DFT results

orthorhombic Ba2CaTi3O9 (space group Amm2, No. 38) (biaxially strained by -1.5% in the (001) plane) was studied in PBE, where its lattice parameter a equals 3.879 Å, its lattice constant b equals 5.616 Å, its lattice constant c equals 17.45 Å, its D_calc equals 5.261 g/cm³, its mean nearest-neighbour distance equals 2.031 Å and its min. O–1NN distance equals 1.830 Å. Within GW (G0W0 from PBE), cubic LaAlO3 (space group Pm-3m) is found to have a calculated Eg of 4.7 eV. Measurements on LaAlO3 (amorphous) find a band gap of 5.6 eV. tetragonal Bi (space group P4/nmm, No. 129) (2 GPa) was studied in PBEsol (remark: doubtful), where its ⟨vF⟩ equals 13.68 10⁵ m/s. orthorhombic TiTaC2 (space group Pmmn, No. 59) (uniaxial strain ε = +0.8% along [100]) was studied in PBEsol, where its mean atomic volume equals 10 Å^3/atom. HfTiN2 (space group Pmmn) was studied in PBEsol, where its average DOS within approximately ±0.2 eV of the Fermi level equals 0.366 states/eV per atom. monoclinic RuNiGeSi (space group Pm, No. 6) was studied in PBE, where its enthalpy of formation equals -0.3 eV atom⁻¹. Within WC, a 2D slab of Cr3Te4 is found to have an average DOS within approximately ±0.2 eV of the Fermi level of 0.500 states/eV per atom, a spin polarization near EF of 93.71 % and a maximum site-projected spin moment of 3.402 μ_B. Within rVV10, hexagonal ZnSiN2 (space group P-6m2, No. 187) is found to have an average DOS within approximately ±0.2 eV of the Fermi level of 0.310 states/eV per atom, a ⟨vF⟩ of 4.397 10⁵ m/s, a GH of 17.09 GPa, a Hill-averaged Young's modulus of 48.66 GPa, a c11 of 296.0 GPa and a c12 of 292.0 GPa. WMoSe3Te (space group P3m1) (-2.4% uniaxial strain along [0001]) was studied in PET-OMAD-S+D3(BJ) (machine-learned potential), where its strain energy equals 3.363 meV atom⁻¹ and its uniaxial stress σ (positive in tension) equals -2.525 GPa. Within PET-MAD-S 1.6 (machine-learned potential), HfZr3O8 (space group Pmm2) (+3% biaxial strain in the (001) plane) is found to have a mean atomic volume of 12 Å^3/atom. Within MACE-MPA-0 (machine-learned potential), BaCaTi2O6 (space group Pmm2) (+4.5% uniaxial strain along [010]) is found to have a mean atomic volume of 13 Å^3/atom. Within revPBE, tetragonal LiLaSn2O6 (space group I-42m, No. 121) (remark: doubtful: it includes the strain energy of another functional's geometry) is found to have an enthalpy of formation of -1.9 eV atom⁻¹. Y3ScCu4 (space group Im-3m) (+3% biaxial strain in the (001) plane) was studied in PET-MAD-S 1.6 (machine-learned potential), where its strain energy equals 14.64 meV atom⁻¹ and its mean in-plane stress (negative in compression) equals 3.819 GPa. hexagonal SnTaTe4 (space group P-6m2, No. 187) was studied in rev-vdW-DF2, where its average DOS within approximately ±0.2 eV of the Fermi level equals 0.846 states/eV per atom. Within PET-OMAD-S (machine-learned potential), β-Si3N4 (space group P6_3/m, No. 176) (initial structure: P63/m) is found to have a c44 of 83.83 GPa. As measured, it has a C44 of 108 GPa (single crystal, Brillouin scattering). TiCoCuAl (space group P4mm) was studied in PBE, where its average DOS within approximately ±0.2 eV of the Fermi level equals 0.733 states/eV per atom and its ⟨vF⟩ equals 2.854 10⁵ m/s.